Calculations on Ca6SSe3Te2 (C2/m) with DFT-HSE06 yield a theoretical density of 3.804 g cm⁻³, an average nearest-neighbor distance of 2.965 Å, a unit-cell parameter a of 18.68 Å, a lattice constant b of 4.276 Å, a unit-cell edge length c of 8.587 Å and a β (conventional cell) of 103.3 degrees.
With DFT-PBEsol, we obtain for SrMnAlIn2 (P4/mmm) (remark: not the ground state; doubtful) a theoretical density of 5.696 g cm⁻³, an average nearest-neighbor distance of 2.619 Å, a unit-cell parameter a of 4.979 Å, a unit-cell edge length c of 4.693 Å and a ⟨d⟩ from the Sr site to its 12 NNs of 3.454 Å.
Calculations on SbS (F-43m) with rVV10 yield a theoretical density of 3.873 g cm⁻³, an average nearest-neighbor distance of 2.777 Å, a unit-cell parameter a of 6.413 Å and a closest interatomic contact involving antimony of 2.777 Å.
Calculations on BaAuF5 (P-1) with DFT-PBEsol yield a theoretical density of 5.215 g cm⁻³, an average nearest-neighbor distance of 2.075 Å, a unit-cell parameter a of 4.883 Å, a lattice constant b of 4.902 Å, a unit-cell edge length c of 6.305 Å and a ⟨d⟩ from the Ba site to its 6 NNs of 2.645 Å.
With DFT-PBEsol, we obtain for VWTiHf2N5 (Imm2) a theoretical density of 11.62 g cm⁻³, an average nearest-neighbor distance of 2.119 Å, a unit-cell parameter a of 3.060 Å, a lattice constant b of 4.318 Å, a unit-cell edge length c of 15.35 Å and a ⟨d⟩ from the V site to its 6 NNs of 2.110 Å.
In the lab, SnO2 (phase not stated) shows a density of 6950 kg/m³ (tetragonal). Calculations on fluorite-type SnO2 with r2SCAN+D3(BJ) yield a theoretical density of 7.706 g cm⁻³, an average nearest-neighbor distance of 2.193 Å, a unit-cell parameter a of 5.064 Å and a ⟨d⟩ from the Sn site to its 8 NNs of 2.193 Å.
Calculations on Co3Al2Si (P4/mmm) (spins alternating (100) planes) with DFT-PBEsol yield a theoretical density of 6.528 g cm⁻³ and an average nearest-neighbor distance of 2.390 Å.
With DFT-r2SCAN, we obtain for Zr2GaSe4 (P2/m) a theoretical density of 5.037 g cm⁻³, an average nearest-neighbor distance of 2.756 Å, a unit-cell parameter a of 6.530 Å, a lattice constant b of 3.766 Å, a unit-cell edge length c of 7.618 Å and a β (conventional cell) of 91.44 degrees.
With DFT-PBEsol, we obtain for Cs3LiPd2H4 (Amm2) a theoretical density of 4.480 g cm⁻³, an average nearest-neighbor distance of 2.165 Å, a unit-cell parameter a of 5.771 Å, a lattice constant b of 5.744 Å, a unit-cell edge length c of 13.92 Å and a ⟨d⟩ from the Li site to its 5 NNs of 2.988 Å.
With HSE06+D3, we obtain for C4H6Se2 (P2_1/c) a theoretical density of 2.177 g cm⁻³, an average nearest-neighbor distance of 1.263 Å, a unit-cell parameter a of 4.204 Å, a lattice constant b of 15.70 Å, a unit-cell edge length c of 9.940 Å and a β (conventional cell) of 99.56 degrees.
Calculations on Fe2AlS2 (I4/mmm) with DFT-r2SCAN yield a theoretical density of 4.187 g cm⁻³, an average nearest-neighbor distance of 2.362 Å, a unit-cell parameter a of 3.615 Å, a unit-cell edge length c of 12.31 Å and a ⟨d⟩ from the Al site to its 20 NNs of 3.425 Å.
With DFT-r2SCAN, we obtain for Ca5PdCu4 (P4/mmm) a theoretical density of 4.237 g cm⁻³, an average nearest-neighbor distance of 3.050 Å, a unit-cell parameter a of 3.541 Å, a unit-cell edge length c of 17.54 Å and an average distance from the Cu site to the atoms in its nearest-neighbour shell of 3.190 Å.
Calculations on CdCu2O3 (Cmmm) with DFT-PBEsol yield a theoretical density of 6.881 g cm⁻³, an average nearest-neighbor distance of 1.990 Å, a unit-cell parameter a of 3.863 Å, a lattice constant b of 11.36 Å, a unit-cell edge length c of 3.162 Å and a ⟨d⟩ from the Cd site to its 8 NNs of 2.477 Å.
With DFT-r2SCAN, we obtain for Sr2NiReO6 (Fm-3m) a theoretical density of 7.016 g cm⁻³, an average nearest-neighbor distance of 2.103 Å, a unit-cell parameter a of 7.876 Å and a ⟨d⟩ from the Ni site to its 6 NNs of 2.017 Å.
With DFT-r2SCAN, we obtain for PNi2GaO6 (R3) a theoretical density of 5.827 g cm⁻³, an average nearest-neighbor distance of 1.804 Å, a unit-cell parameter a of 4.896 Å, a unit-cell edge length c of 12.93 Å and a ⟨d⟩ from the P site to its 6 NNs of 1.739 Å.
With DFT-r2SCAN, we obtain for WPtCu (I4mm) a theoretical density of 17.25 g cm⁻³, an average nearest-neighbor distance of 2.621 Å, a unit-cell parameter a of 3.176 Å, a unit-cell edge length c of 8.447 Å and a ⟨d⟩ from the Pt site to its 14 NNs of 2.827 Å.
With DFT-r2SCAN, we obtain for Pb2ZnWO6 (Fm-3m) a theoretical density of 9.818 g cm⁻³, an average nearest-neighbor distance of 2.122 Å, a unit-cell parameter a of 8.010 Å and a ⟨d⟩ from the Pb site to its 12 NNs of 2.833 Å.
Calculations on C4Te6 (P2_1/c) with rVV10 yield a theoretical density of 4.913 g cm⁻³, an average nearest-neighbor distance of 1.936 Å, a unit-cell parameter a of 6.885 Å, a lattice constant b of 7.235 Å, a unit-cell edge length c of 11.39 Å and a β (conventional cell) of 104.2 degrees.
With DFT-PBEsol, we obtain for MnRu2In3 (P4/mmm) a theoretical density of 10.21 g cm⁻³, an average nearest-neighbor distance of 2.744 Å, a unit-cell parameter a of 3.241 Å, a unit-cell edge length c of 9.318 Å and a ⟨d⟩ from the Ru site to its 14 NNs of 2.952 Å.
With DFT-r2SCAN, we obtain for Hg2SeTe (Pmmn) a theoretical density of 9.682 g cm⁻³, an average nearest-neighbor distance of 2.886 Å, a unit-cell parameter a of 4.152 Å, a lattice constant b of 5.989 Å, a unit-cell edge length c of 8.385 Å and a ⟨d⟩ from the Hg site to its 6 NNs of 2.966 Å.
Calculations on MnNiS2O8 (P-3m1) with DFT-HSE06 yield a theoretical density of 3.639 g cm⁻³, an average nearest-neighbor distance of 1.587 Å, a unit-cell parameter a of 5.074 Å, a unit-cell edge length c of 6.258 Å and a ⟨d⟩ from the S site to its 4 NNs of 1.472 Å.
Experimentally, K2O (cubic, Fm-3m) has a density of 2.32 g/cm³ (298 K). Calculations on K2O (R-3m) with DFT-PBEsol yield a theoretical density of 2.023 g cm⁻³, an average nearest-neighbor distance of 2.641 Å, a unit-cell parameter a of 4.210 Å, a unit-cell edge length c of 30.22 Å and a ⟨d⟩ from the K site to its 3 NNs of 2.648 Å.
With r2SCAN+D3(BJ), we obtain for C8H6Br2N2 (Pca2_1) a theoretical density of 2.272 g cm⁻³, an average nearest-neighbor distance of 1.260 Å, a unit-cell parameter a of 13.88 Å, a lattice constant b of 5.812 Å, a unit-cell edge length c of 10.51 Å and an average distance from the Br site to the atoms in its nearest-neighbour shell of 1.892 Å.
Experiment gives YCo (Cmcm) a = 4.106, b = 10.358, c = 3.906 Å (single-crystal and powder diffraction, on the paper's own axes). Calculations on YCo (Cmcm) with DFT-PBEsol yield a theoretical density of 6.381 g cm⁻³, an average nearest-neighbor distance of 2.540 Å, a unit-cell parameter a of 3.987 Å, a lattice constant b of 10.11 Å, a unit-cell edge length c of 3.817 Å and a ⟨d⟩ from the Co site to its 9 NNs of 2.752 Å.